Calculations on AgAuTl2Te8 (P-1) with HSE yield an average volume per atom of 32.2 Å3/atom.
With PET-OMat-S (machine-learned potential), we obtain for Sc2Zn (I4/mmm) an average volume per atom of 21.1 Å3/atom.
With r²SCAN, we obtain for HgPb4Se4Te (I4mm) an average volume per atom of 29.8 Å3/atom.
With HSE, we obtain for YIn3B4O12 (R32) (at 16 GPa) an average volume per atom of 10.3 Å3/atom.
With GGA-PBEsol, we obtain for CrN6Nb3Zr2 (P3m1, No. 156) (collinear AFM, moments changing sign from one (10-10) plane to the next) an average volume per atom of 10.6 Å3/atom.
Calculations on C3CrHfTa2 (R3m, No. 160) with r²SCAN yield an average volume per atom of 12.0 Å3/atom.
With rVV10, we obtain for CoRu2Sb (Fm-3m, No. 225) an average volume per atom of 15.1 Å3/atom.
Calculations on BiISr2 (R-3m, No. 166) with GGA-PBEsol yield an average volume per atom of 39.4 Å3/atom.
Calculations on F6GaTl (R-3, No. 148) with r²SCAN yield an average volume per atom of 13.3 Å3/atom.
With HSE06+D3, we obtain for C11H7N (P21, No. 4) (pressurized to 3 GPa) an average volume per atom of 8.6 Å3/atom. In the lab, C11H7N (P21) at ambient pressure shows a volume of 10.20 Å³/atom (100 K, diffraction).
With MACE-MPA-0 (machine-learned potential), we obtain for Co3CuMoTa (R3m, No. 160) an average volume per atom of 12.6 Å3/atom.
Calculations on FeCN2 (Cmcm) with SevenNet-l3i5 (machine-learned potential) (remark: doubtful) yield an average volume per atom of 10.5 Å3/atom. In the lab, FeCN2 (P63/mmc) shows a volume of 10.87 Å³/atom (293 K, diffraction).